Q: What does PET-OMAD-S (machine-learned potential) give for Ca3Mg2In3 [Immm, no. 71]?
A: The average volume per atom is 25.7 Å3/atom.

Task: estimate the DFT (PBEsol) result for SrAlSiH [P3m1, no. 156].
Answer: average volume per atom 18.4 Å3/atom

Task: estimate the DFT (PBEsol) result for Mn3Ni [I4/mmm, no. 139] (remark: doubtful).
Answer: average volume per atom 10.5 Å3/atom

Task: estimate the r2SCAN meta-GGA result for MgHgZn2S4 [Cm, no. 8].
Answer: average volume per atom 21.8 Å3/atom

Task: estimate the SevenNet-0 (machine-learned potential) result for Sc3Ru3Ge2Si [P-62m, no. 189].
Answer: average volume per atom 16.1 Å3/atom

Q: What does r2SCAN meta-GGA give for PdPt3Te8 [R-3, no. 148]?
A: The average volume per atom is 24.5 Å3/atom.

Task: estimate the PET-MAD-S 1.6+D3(BJ) (machine-learned potential) result for W2S3Te [R3m, no. 160].
Answer: average volume per atom 19.4 Å3/atom

Q: What does r2SCAN-L give for Al2TeS [P4/mmm, no. 123]?
A: The average volume per atom is 21.4 Å3/atom.

Task: estimate the SevenNet-l3i5 (machine-learned potential) result for Sc3CuZnCd2Si2 [Amm2, no. 38].
Answer: average volume per atom 18.2 Å3/atom

Task: estimate the MACE-MPA-0 (machine-learned potential) result for Ca4Ir4Ga2SiGe [I4mm, no. 107].
Answer: average volume per atom 20.8 Å3/atom

Q: What does MACE-MPA-0 (machine-learned potential) give for Nb2B [Pnnm]?
A: The average volume per atom is 14.6 Å3/atom.

Task: estimate the HSE06 hybrid DFT result for MgGa2Se2Te2 [C2, no. 5].
Answer: average volume per atom 29.0 Å3/atom

Task: estimate the r2SCAN meta-GGA result for BaAgSb [I41md].
Answer: average volume per atom 32.1 Å3/atom
Measurements on BaAgSb (P63/mmc) find a volume of 30.99 Å³/atom (diffraction).

Task: estimate the DFT (PBEsol) result for Sr3CoC3P2N [Pm, no. 6].
Answer: average volume per atom 19.9 Å3/atom

Task: estimate the PET-MAD-S 1.6 (machine-learned potential) result for Ir5Rh4 [I4/mmm, no. 139].
Answer: average volume per atom 14.0 Å3/atom

Q: What does PET-OMat-S (machine-learned potential) give for CaRuIrSi2 [I-4m2, no. 119]?
A: The average volume per atom is 17.0 Å3/atom.